| Formula | Symmetry | experiment | Functional | Remark | Result |
|---|---|---|---|---|---|
| O2 Te1 | Pmc2_1 | O2 Te1 (P41212): refractive index 2.26 (at 633 nm); O2 Te1 (alpha, tetragonal paratellurite, P41212): electronic permittivity 5.38 (single crystal, along c, 300 K, FT-IR reflectance); O2 Te1 (tellurite, Pbca): size of the birefringence 0.35 (single crystal, at 671 nm) | r2SCAN and r2SCAN+rVV10 | has imaginary modes | ion-clamped dielectric constant 4.78; n 2.19; birefringence Δn 0.218; reflectivity below the band gap 0.139; electronic dipole polarizability 6.01 Å³ per formula unit; highest polar LO phonon frequency 794 cm^-1 |
| Ag1 Al1 Cd2 Se4 | I-42m | - | HSE06 | - | ion-clamped dielectric constant 5.94; n 2.44; birefringence Δn 0.031; reflectivity below the band gap 0.175; electronic dipole polarizability 31.2 Å³ per formula unit |
| Ba1 Se3 | P-42_1m | - | r2SCAN and r2SCAN+rVV10 | - | ion-clamped dielectric constant 7.26; ionic part of the relative permittivity 6.04; n 2.70; birefringence Δn 0.054; reflectivity below the band gap 0.210; electronic dipole polarizability 18.2 Å³ per formula unit |
| Mg2CdZnSe4 | I-42m | - | r2SCAN and r2SCAN+rVV10 | - | ion-clamped dielectric constant 5.22; ionic part of the relative permittivity 2.79; n 2.28; birefringence Δn 0.033; reflectivity below the band gap 0.153; electronic dipole polarizability 28.6 Å³ per formula unit |
| goethite (FeO(OH)) | Pnma | refractive index 2.393 (goethite, at 589 nm), size of the birefringence 0.14 (goethite, at 589 nm) | r2SCAN+U and HSE06 | - | ion-clamped dielectric constant 4.58; ionic part of the relative permittivity 8.39; n 2.14; birefringence Δn 0.066; reflectivity below the band gap 0.132; electronic dipole polarizability 4.53 Å³ per formula unit |
| Ca1 O4 U1 | R-3m | - | HSE06 | - | ion-clamped dielectric constant 4.89; n 2.21; birefringence Δn 0.167; reflectivity below the band gap 0.142; electronic dipole polarizability 10.3 Å³ per formula unit |
| Br1 H3 Li4 O3 | P2_1/m | - | HSE06 | - | ion-clamped dielectric constant 2.29; n 1.51; birefringence Δn 0.011; reflectivity below the band gap 0.042; electronic dipole polarizability 9.45 Å³ per formula unit |
| alpha-ZrF4 | - | ZrF4 (phase not stated): refractive index 1.59 (monoclinic) | HSE06 | - | ion-clamped dielectric constant 2.57; n 1.60; birefringence Δn 0.003; reflectivity below the band gap 0.054; electronic dipole polarizability 4.98 Å³ per formula unit |
| O7 Ti2 V2 | P1 | - | r2SCAN+U and HSE06 | - | ion-clamped dielectric constant 4.93; ionic part of the relative permittivity 9.50; n 2.22; birefringence Δn 0.465; reflectivity below the band gap 0.144; electronic dipole polarizability 18.0 Å³ per formula unit |
| TeSe2 | R-3m | - | r2SCAN and r2SCAN+rVV10 | - | ion-clamped dielectric constant 15.9; ionic part of the relative permittivity 82.6; n 3.99; birefringence Δn 1.887; reflectivity below the band gap 0.359; electronic dipole polarizability 18.2 Å³ per formula unit |
| Cs2 F6 Tl1 V1 | R-3m | - | HSE06 | - | ion-clamped dielectric constant 2.56; n 1.60; birefringence Δn 0.002; reflectivity below the band gap 0.053; electronic dipole polarizability 16.1 Å³ per formula unit |
| Bi1 N1 O4 | Pcca | - | r2SCAN and r2SCAN+rVV10 | - | ion-clamped dielectric constant 4.52; ionic part of the relative permittivity 25.2; n 2.13; birefringence Δn 0.027; reflectivity below the band gap 0.130; electronic dipole polarizability 9.44 Å³ per formula unit |